At the DFT (LDA) level, PdAu10ZnTl6As4P8 (space group Pm) shows a magnetic moment of 0.00 μB/atom.
When ZnO (F-43m) is measured, the band gap is 3.27 eV (zinc blende). At the hybrid DFT (HSE06) level, B3 zinc monoxide shows a theoretical Eg (direct) of 2.43 eV.
Measurements on AlO(OH) (Pnma) find a volume of 7.38 Å³/atom (diffraction). At the DFT (r2SCAN) level, AlO(OH) (aluminium oxide hydroxide) (space group I4/m) shows a V/N of 8.8 Å^3/atom.
At the DFT (r2SCAN) level, the (111) face of Zr2Ni6Rh (space group C2/m) shows a specific surface energy of 2.36 J/m2.